BaPbTi2O6 (space group P4/mmm) by WC (remark: doubtful) -> electron band mass 0.61 m_e
MnZnSe2 (space group P-6m2) by MACE-MPA-0 (machine-learned potential) (remark: without LO-TO splitting) -> maximum zone-center phonon frequency (no LO-TO splitting) 204 cm-1
Co2Au3In3 (space group P3m1) by rVV10 -> total magnetic moment per atom 0.4 μB/atom
V3MoO6 (space group R3) by DFT-r2SCAN (remark: doubtful) -> unit cell dimension a 4.974 Å, unit-cell parameter c 14.38 Å, density 5.577 g/cm3, mean NN distance 1.973 Å, shortest O–neighbor distance in the first coordination shell 1.950 Å, maximum first-shell O–neighbour separation r_max 2.121 Å
cubic stannous telluride by DFT-PBEsol -> mean atomic volume 31 Å^3/atom [experimental value: volume 31.11 Å³/atom (diffraction)]
magnesium tin nitride (MgSnN2) (space group R3m), under biaxial strain of +2% in the (11-20) plane by PET-MAD-S 1.6 (machine-learned potential) (remark: without LO-TO splitting) -> maximum zone-center phonon frequency (no LO-TO splitting) 679 cm-1
TiZrO4 (space group R-3m), at 20 GPa by LAK -> mh* (harmonic average over directions) 0.741 m_e
TiMo3Se4Te4, sheet, constrained to the Hf3TiSe4Te4 lattice by DFT-PBE (remark: doubtful) -> IP 5.1 eV